Q: What does PBE give for ordered Li$_{9}$Si$_{3.5}$Ge$_{0.5}$ (P3m1, trigonal)?
A: The average DOS within approximately ±0.4 eV of the Fermi level is 0.202 states/eV per atom and the energy relative to the composition-weighted average of Li$_{9}$Ge$_{4}$ and Li$_{9}$Si$_{4}$ in their P63/mmc forms is 1.835 meV per atom.

Q: What does PET-OMAD-S (machine-learned potential) give for Al$_{3}$AsSb$_{2}$ (P3m1, trigonal)?
A: The average volume per atom is 27.0 Å³ per atom.

Q: What does PBEsol give for a nanosheet of SnGe$_{3}$S$_{5}$Se$_{3}$ (remark: doubtful)?
A: The VBM depth below vacuum is 5.71 eV.

Task: estimate the HSE06@PBE result for a nanosheet of ordered GeS$_{0.5}$Se$_{0.5}$ (P2$_{1}$/m, monoclinic) (1-layer slab).
Answer: E$_{vac}$ − E$_{CBM}$ 3.10 eV

Task: estimate the SCAN result for InAl$_{2}$ScO$_{6}$ (Cm, monoclinic).
Answer: electron band mass 0.47 m₀

Q: What does PBE give for CsCl-type nickel monoaluminide(110) (film thickness 6.1 Å)?
A: The mean nearest-neighbour distance is 2.464 Å, the film thickness (nucleus to nucleus) is 4.237 Å and the minimum nearest-neighbour distance is 2.419 Å.

Q: What does PBE give for Nb4C3N (Pm-3m)?
A: The average volume per atom is 11.1 Å³ per atom.

Task: estimate the PBE result for InAgAu$_{3}$(11$\bar{2}$0) (P3m1, trigonal) (film thickness 9.2 Å).
Answer: mean nearest-neighbour distance 2.788 Å, film thickness (nucleus to nucleus) 6.976 Å and minimum nearest-neighbour distance 2.746 Å

Q: What does r2SCAN give for a sheet of Sn5ZnO6 (Pm) (2 layers)?
A: The electron band mass is 0.63 m₀.

Q: What does PBE give for Ga substituting for Si (next to 4 Si) in SiGe (R3m) (1 in 16)?
A: The cell length a is 3.964 Å, the c lattice constant is 38.96 Å and the ΔV$_{atom}$/V$_{atom}$ is 0.574 %.

Task: estimate the LDA result for PtSnS$_{3}$Se (Pm, monoclinic) (remark: doubtful: it includes the strain energy of another functional's geometry).
Answer: heat of formation -0.50 eV/atom

Task: estimate the PBE+D3(BJ) result for a sheet of 6R-TaS2 (R3m) (3 layers).
Answer: mean nearest-neighbour distance 2.466 Å, thickness d from the bottommost to the topmost atom 14.74 Å and average spacing between neighboring layers 5.816 Å

As measured, In2Ge2O7 (C2/m) has a band gap of 4.43 eV.
Task: estimate the HSE06 result for thortveitite-type indium germanate.
Answer: calculated bandgap energy 4.08 eV

When the (110) surface of TiO2 (P42/mnm) is measured, the ionisation energy is 8.2 eV ((110) face).
Q: What does r2SCAN give for the (110) surface of rutile (titanium dioxide) (film thickness 16.2 Å)?
A: The VBM depth below vacuum is 7.60 eV.

Q: What does r2SCAN give for Ga$_{Ir}$ in IrO$_{2}$ (iridium oxide) (P4$_{2}$/mnm, tetragonal) (1 of 8 replaced)?
A: The average DOS within approximately ±0.4 eV of the Fermi level is 0.452 states/eV per atom.

Task: estimate the LAK result for HgP$_{4}$ (P2$_{1}$/c, monoclinic).
Answer: calculated E$_{g}$^dir 1.204 eV